Calculations on Zr6ZnSb2 (P-62m) (at 3 GPa) with r²SCAN yield a volume of 21.4 Å^3/atom.
Calculations on W2TiMoSe8 (P3m1) with SCAN+rVV10 (remark: doubtful: it includes the strain energy of another functional's geometry) yield a heat of formation of -0.70 eV atom⁻¹.
Calculations on C<sub>10</sub>H<sub>5</sub>Cl<sub>2</sub>NO<sub>2</sub> (P-1) (pressurized to 3 GPa) with HSE06+D3 (remark: doubtful: two programs disagree under rVV10) yield a hole conductivity effective mass (directional harmonic mean) of 4.517 mₑ.
Calculations on Ag<sub>2</sub>HfSO<sub>6</sub> (Fm-3m) (pressurized to 7.5 GPa) with r2SCANh yield a theoretical bandgap of 3.74 eV.
Calculations on Sc<sub>5</sub>Ag<sub>4</sub>Cd (P4/mmm) with PBEsol (remark: doubtful: the average over energy may be far from the value at the Fermi level itself, and can even change the other way) yield a D(E) averaged from about 0.2 eV below to about 0.2 eV above E<sub>F</sub> of 0.898 states/eV per atom.
Calculations on GeBr<sub>4</sub> (I-42m) (pressurized to 6 GPa) with HSE06+D3 yield a theoretical bandgap of 3.49 eV.
Calculations on Ag<sub>4</sub>CuIn<sub>5</sub> (P3m1) with PBEsol yield a heat of formation of 0.07 eV atom⁻¹.
With r2SCAN+D3(BJ)-ATM, we obtain for Si<sub>2</sub>H<sub>8</sub>NO<sub>2</sub>P (P2<sub>1</sub>/c) (remark: doubtful) a hole conductivity effective mass (directional harmonic mean) of 4.366 mₑ.
With HSE06, we obtain for Ni<sub>5</sub>AgCu<sub>4</sub>Bi<sub>2</sub> (Cm) a volume of 13.8 Å^3/atom.
In the lab, ZnS (R3m) shows a volume of 19.85 Å³/atom (15-layer polytype, diffraction). With r²SCAN, we obtain for 15R-ZnS a volume of 19.6 Å^3/atom.
Calculations on VRu<sub>2</sub>Ga (P4<sub>2</sub>/mmc) with WC (remark: doubtful) yield a D(E) averaged from about 0.4 eV below to about 0.4 eV above E<sub>F</sub> of 0.481 states/eV per atom.
With PET-MAD-S 1.6 (machine-learned potential), we obtain for Ag<sub>4</sub>Bi (C2/m) a bulk elastic modulus of 83 GPa.
With MACE-MPA-0 (machine-learned potential), we obtain for MnNiF6 (R-3) a modulus of rigidity (Hill average) of 42.24 GPa, a Hill-averaged Young's modulus of 89.11 GPa, a C<sub>11</sub> of 78.05 GPa, a C<sub>12</sub> of -17.16 GPa, a C<sub>13</sub> of 25.46 GPa and a C<sub>33</sub> of 105.3 GPa.
Calculations on C<sub>3</sub>H<sub>12</sub>AlN (R3m) (pressurized to 3 GPa) with rVV10 (remark: doubtful) yield an electron band mass of 1.85 mₑ.
With rev-vdW-DF2, we obtain for SnPt2Se6 (C2/m) (remark: doubtful: the gap is so narrow that the bands may be inverted) an electron band mass of 0.38 mₑ.
Calculations on Ge2HgS2Te (P-3m1) (at 3 GPa) with PBEsol yield a D(E) averaged from about 0.2 eV below to about 0.2 eV above E<sub>F</sub> of 0.187 states/eV per atom.